When In$_2$AuAgZr$_8$ in C2/m is calculated with r²SCAN, the frequency of the lowest Γ-point optical mode (negative values denote imaginary frequencies) is 64.80 cm-1.
When Y$_3$O$_4$Br in P4/mmm is calculated with DD-r2SCANH, the calculated min. direct gap is 4.353 eV.
We ran r²SCAN on TaBiCaBaO$_6$ in Cm (remark: without LO-TO splitting) and found that its highest-frequency Γ mode without LO–TO splitting is 761 cm-1.
When InMn$_2$SbO$_6$ in R3 is calculated with PET-OMat-S (machine-learned potential) (remark: not the ground state), the bulk modulus K is 146 GPa.
We ran r2SCAN+SOC on TaPd5 in P2/m and found that its average DOS within approximately ±0.4 eV of the Fermi level is 0.482 states/eV per atom.
We ran vdW-DF-cx on AgCaPO$_4$ in I$\bar{4}$ and found that its atomic volume is 16.4 A^3/atom.
When MgCd4Te5 in I-4m2 (-3% biaxial strain in the (001) plane) is calculated with r²SCAN, the E$_{strain}$ is 8.242 meV/atom and the direction-averaged in-plane stress σ$_{ip}$ (positive for tension) is -1.295 GPa.
We ran RPA@r2SCAN on ZrAl in P4/nmm and found that its formation enthalpy is -0.24 eV/atom. When ZrAl (Cmcm) is measured, the formation enthalpy is -106 kJ/mol (Knudsen effusion).
When hafnium oxide in Pbcn is calculated with r²SCAN, the atomic volume is 12.3 A^3/atom. Experiment gives HfO2 (P21/c) a volume of 11.53 Å³/atom (diffraction).
We ran HISS on WTaRuNi in Pmmm and found that its average DOS within approximately ±0.2 eV of the Fermi level is 0.528 states/eV per atom and its average electron speed at the Fermi level is 6.109 10⁵ m/s.
When Ba2GdSbO6 in Fm-3m is calculated with r²SCAN, the net magnetization is 0.70 Bohr magnetons per atom.
When RuLaAs$_2$ in R$\bar{3}$m is calculated with r²SCAN, the average DOS within approximately ±0.2 eV of the Fermi level is 0.648 states/eV per atom, the average electron speed at the Fermi level is 3.733 10⁵ m/s, the VRH shear modulus G is 38.37 GPa, the isotropic Young's modulus in the Voigt–Reuss–Hill (VRH) scheme is 103.3 GPa, the c$_{11}$ is 192.7 GPa and the c$_{12}$ is 88.71 GPa.
When MoHfGe in Pnma (under biaxial strain of +4.5% in the (100) plane, other dimensions fixed) is calculated with r²SCAN, the frequency of the lowest Γ-point optical mode (negative values denote imaginary frequencies) is 71.42 cm-1.
When B3 aluminum phosphide ([110], [001] shear strain component = +3%) is calculated with r²SCAN (remark: without LO-TO splitting), the highest-frequency Γ mode without LO–TO splitting is 444 cm-1. Measurements on unstrained AlP (F-43m) find a zone-centre TO phonon of 54.6 meV (300 K).
We ran rVV10 on Sn$_3$TiSSe$_7$ in P3m1 (remark: without LO-TO splitting) and found that its highest-frequency Γ mode without LO–TO splitting is 294 cm-1.
We ran r²SCAN on Ru$_2$WTi$_3$ in P4/mmm and found that its intrinsic resistivity at 300 K is 11.2 uOhm cm.
When Mn2B2Si in Cmmm (-0.8% biaxial strain in the (001) plane) is calculated with GGA-PBEsol, the frequency of the lowest Γ-point optical mode (negative values denote imaginary frequencies) is 188.1 cm-1.
When Al$_2$ScN$_3$ in P3m1 (under an applied pressure of 12 GPa) is calculated with GGA-PBEsol, the frequency of the lowest Γ-point optical mode (negative values denote imaginary frequencies) is 101.3 cm-1.
We ran HSE06 on SbAsN$_6$ in R3 (+1.5% [11$\bar{2}$0] uniaxial strain, lateral dimensions fixed) and found that its calculated min. direct gap is 1.905 eV.
We ran r²SCAN on AlAuSe$_2$O$_8$ in C2/m and found that its formation enthalpy is -1.05 eV/atom.
We ran r2SCAN-L on PdTa$_3$ in Pm$\bar{3}$n and found that its atomic volume is 17.4 A^3/atom.
When Al$_2$GaN$_3$ in Imm2 (under an applied pressure of 20 GPa) is calculated with r²SCAN, the lattice parameter a is 3.037 Å, the lattice parameter b is 9.108 Å, the lattice constant c is 4.287 Å, the ρ$_{calc}$ is 4.640 g/cm³, the mean NN distance is 1.846 Å and the shortest N–neighbor distance in the first coordination shell is 1.835 Å.
When hcp cobalt is calculated with PBEsol+DMFT, the largest persistent d-electron local moment in the paramagnet is 0.638 Bohr magnetons, the largest instantaneous d-electron local moment is 1.583 Bohr magnetons and the mass enhancement factor is 2.006.
When HgAg$_2$GeS$_4$ in I$\bar{4}$2m is calculated with PBEsol+D3(BJ) (remark: doubtful: it includes the strain energy of another functional's geometry), the formation enthalpy is -0.27 eV/atom.